Computed values

[GGA-PBEsol] GeTi2 [I4/mmm], lead incorporated on the germanium sublattice (PbGe), 1 of 10 replaced: DOS near E_F (about ±0.4 eV) = 0.929 states/eV per atom
[GGA-PBEsol] AlInSe2 (010) surface [Cc], 4.3 Å thick layer: ionisation energy = 5.1 eV
[BEEF-vdW] Mn2Pd9Zr [P4/mmm], cadmium incorporated on the palladium sublattice (CdPd) (site 4 of 4), 1 of 18 replaced: DOS near E_F (about ±0.4 eV) = 0.547 states/eV per atom, spin polarization around the Fermi energy = 13.29 %, net spin magnetic moment per cell = 16.93 μB, highest spin magnetic moment among all atomic sites = 3.920 μB
[PET-MAD-S 1.6+D3(BJ) (machine-learned potential)] HgS6Zn5 [P1]: G_Hill = 37.45 GPa, Young's modulus (Voigt–Reuss–Hill average) = 97.44 GPa, maximum zone-centre phonon frequency ω_max of the modelled cell = 368.5 cm⁻¹, ν_VRH = 0.301, isotropic aggregate V_P = 4.914 km/s, v_t (polycrystal) = 2.623 km/s
[GGA-PBEsol] NiScSn [P-62m]: volume per atom = 17 Å^3/atom; vs experiment: NiScSn (Pnma): volume 18.03 Å³/atom (diffraction)
[GGA-PBEsol] HfMoN4Zr2 [P3m1], phosphorus incorporated on the nitrogen sublattice (PN) (next to 3 Hf and 3 Mo), 1 of 16 replaced: DOS near E_F (about ±0.4 eV) = 0.393 states/eV per atom
[LDA] AgLaOSe [P4/nmm] (remark: doubtful: it includes the strain energy of another functional's geometry): formation energy per atom = -2.1 eV atom⁻¹
[GGA-PBEsol] AsCr2 (100) surface [P4/nmm], 8.7 Å thick layer (remark: doubtful): average nearest-neighbour interatomic distance = 2.400 Å, film thickness (nucleus to nucleus) = 7.378 Å, separation of the closest pair of atoms = 2.375 Å
[r2SCAN+D3(BJ)] GeRhTe3 [R-3], nanosheet, layer number N = 1: E_vac − E_CBM = 4.3 eV
[r2SCAN+D3(BJ)-ATM] ScIn7N8 [C2/m], neutral N vacancy (site 1 of 4), 32-atom cell: computed largest eigenvalue gap in the neighborhood of the Fermi level = 0.528 eV, computed HOMO-LUMO energy gap ΔE_HL = 0.000 eV
[HSE06+D3(BJ)] HfSnTaSe6 [R3]: computed electronic band gap = 0.0 eV
[rev-vdW-DF2] ScGe2BiTe5 [R3m], Al substituting for Ge (site 1 of 2), 25% Al: DOS near E_F (about ±0.4 eV) = 0.312 states/eV per atom
[EV93] Co3Si (100) surface [I4/mmm], 7.1 Å thick layer: work function Φ = 4.2 eV
[HSE] Ga2MgS2Te2 [P1]: computed electronic band gap = 2.6 eV
[HSE] Ge2Hf2Pt (010) surface [C2/m], 6.1 Å thick layer: work function Φ = 4.5 eV
[GGA-PBEsol] Al2NbO8Ta [Cm], neutral aluminum vacancy (VAl) (site 1 of 2), 36 atoms per supercell: net spin magnetic moment per cell = 3 μB, highest spin magnetic moment among all atomic sites = 0.448 μB
[GGA-PBEsol] Ag2MgSiTe4 (100) surface [I-42m], 9.4 Å thick layer (remark: doubtful: the cells may differ in a second way, such as a distortion that only some of them made, so their differences needn't come from the stated change): computed lowest direct band-gap energy E_dir = 0.712 eV
[GGA-PBEsol] Hf3Ta2NbN6 [P3m1], neutral Nb vacancy, 48-atom cell: DOS near E_F (about ±0.4 eV) = 0.273 states/eV per atom
[GGA-PBEsol] RbLiSnBr5Cl [P1] (remark: doubtful): m_h* (harmonic average over directions) = 2.029 m_0
[HSE] Zr2TiIr2In3 [Amm2], (010) surface, 6.4 Å film (remark: doubtful: it includes the strain energy of another functional's geometry): E_surf = 2.0 J m⁻²
[LDA] TiNiCu2 [P21/m] (remark: doubtful: it includes the strain energy of another functional's geometry): formation energy per atom = -0.2 eV atom⁻¹
[GGA-PBEsol] CHf2N5Zr4 [Pmmm]: DOS near E_F (about ±0.4 eV) = 0.305 states/eV per atom
[GGA-PBEsol] wurtzite-stannite Cu2ZnGeS4 [Pmn21], Fe substituting for Cu, 1 in 8: net spin magnetic moment per cell = 3.009 μB, highest spin magnetic moment among all atomic sites = 2.509 μB
[r2SCAN+SOC] YTaAl [P4/nmm], (100) surface, 8.1 Å film: computed electronic band gap = 0.0 eV
[r²SCAN] Cd2SSe [Pmmn], neutral sulfur-on-selenium antisite (SSe), 32-atom simulation cell, with respect to the elemental phases: E_form = -0.2 eV
[r²SCAN] SrMg2In6 [Immm]: DOS near E_F (about ±0.2 eV) = 0.325 states/eV per atom
[WC] Sc4Pt2CuZn, (11-20) film, about 9 Å thick ({110} on the underlying cubic axes), with Au for the outermost Cu: DOS near E_F (about ±0.2 eV) = 0.809 states/eV per atom
[HSE] anti-bixbyite magnesium nitride: formation energy per atom = -0.8 eV atom⁻¹; vs experiment: formation enthalpy -461.08 kJ/mol (298 K)
[r²SCAN] Zr5Pb3As [P63/mcm]: DOS near E_F (about ±0.4 eV) = 0.483 states/eV per atom
[r²SCAN] Cu5Mg (110) surface [C2/m], 10.0 Å thick layer: E_surf = 1.6 J m⁻²
[HISS] HfMn2Pt9 [P4/mmm], neutral Mn vacancy, 24-atom cell: DOS near E_F (about ±0.4 eV) = 0.476 states/eV per atom, spin polarization around the Fermi energy = 2.93 %, net spin magnetic moment per cell = 17.29 μB, highest spin magnetic moment among all atomic sites = 4.489 μB
[r²SCAN] Cu2F2SSeSr2 [P4mm] (remark: doubtful): m_h* (harmonic average over directions) = 0.879 m_0